Simulation summary

We ran SevenNet-0 (machine-learned potential) on RbTlSnF6 (rubidium thallium tin fluoride) [P3m1] and found that its mean atomic volume is 18.3 Å^3/atom.

When Ga2AlSb3 (gallium aluminum antimonide) [I-4m2] is calculated with PBEsol, the bulk modulus B is 52 GPa.

We ran PBEsol on In2NP [P3m1] and found that its length of lattice vector a is 3.817 Å, its lattice constant c is 6.378 Å, its ρ is 5.666 g/cc and its nearest-neighbor distance averaged over all atoms is 2.265 Å.

We ran PET-OMat-S (machine-learned potential) on WMoGe2Si2 [P4mm] and found that its Hill-averaged shear modulus GH is 139.6 GPa, its polycrystalline Young's modulus (Hill) is 333.4 GPa, its second-order elastic constant C11 is 327.0 GPa, its second-order elastic constant C12 is 124.8 GPa, its second-order elastic constant C13 is 85.35 GPa and its second-order elastic constant C33 is 391.1 GPa.

When ordered Cd0.5Hg0.5Te [P3m1] (biaxially strained by +1.5% in the (0001) plane) is calculated with LDA, the theoretical band-gap energy is 0.00 eV.

We ran HSE06 on Bi2FeAlS6 (bismuth iron aluminum sulfide) [R3] and found that its total magnetic moment per atom is 0.50 Bohr magnetons per atom.

We ran MACE-MPA-0 (machine-learned potential) on CdHgSSe [P3m1] (biaxially strained by +1% in the (0001) plane) (remark: without LO-TO splitting) and found that its highest Γ-point phonon frequency is 219 cm^-1.

When GaAl2N3 (gallium aluminum nitride) [P3m1] (biaxially strained by +1% in the (0001) plane) is calculated with PBE+D3, the theoretical direct gap Eg,dir is 2.771 eV. When GaAl2N3 (alloy, P63mc) is measured, the band gap is 4.87 eV (film, optical transmittance and reflectance).

We ran MACE-MPA-0 (machine-learned potential) on SnGe5N8 [R-3m] and found that its second-order elastic constant C44 is 117.5 GPa, its νH is 0.228, its Vickers hardness (empirical model) is 19.38 GPa, its isotropic aggregate VP is 7.481 km/s, its transverse elastic wave velocity in the polycrystal is 4.441 km/s and its Debye characteristic temperature from elastic data is 661.9 K.

When W3TaSe6Te2 [P-6m2] is calculated with optB88-vdW, the density of electronic states g(E) within roughly 0.4 eV on either side of the Fermi level is 0.235 states/eV per atom.

When a sheet of WRe2S3Se3 is calculated with HSE06@PBE (remark: doubtful), the ionization energy is 4.82 eV.

We ran PBEsol on AlTaN2O [C2/m] (biaxially strained by +0.8% in the (001) plane) and found that its mean atomic volume is 11.9 Å^3/atom.